First-principles data

intermetallic TiAu$_{4}$ (I4/m), (110) plane strained biaxially by +1.6% / DFT (r2SCAN) / E(ε) − E(0) 4.777 meV/atom / average in-plane normal stress (+ tensile, − compressive) 2.754 GPa
BaSrSc$_{4}$In$_{2}$Ga$_{2}$ (Amm2) / DFT-PBEsol / E$_{form}$ -0.30 eV/atom
Zr2S3Te (Pmn21) / rev-vdW-DF2 / E$_{form}$ -1.56 eV/atom
Ta3NbRh4In2 (Amm2) / DFT-PBEsol / bulk modulus B 174 GPa
Pb (Fm$\bar{3}$m) / PET-OMAD-S (machine-learned potential) / volume per atom 30.1 Å³ per atom; vs lab value: volume = 30.33 Å³/atom (diffraction)
intermetallic Ti$_{3}$Sn (Pm$\bar{3}$m) / DFT (r2SCAN) / volume per atom 17.9 Å³ per atom
CsCu$_{3}$SSe (P3m1) / PET-OMAD-S (machine-learned potential) / E$_{form}$ -0.44 eV/atom
Li4CaSb2 (R-3m) / DFT-PBEsol / Debye temperature (elastic) 335.9 K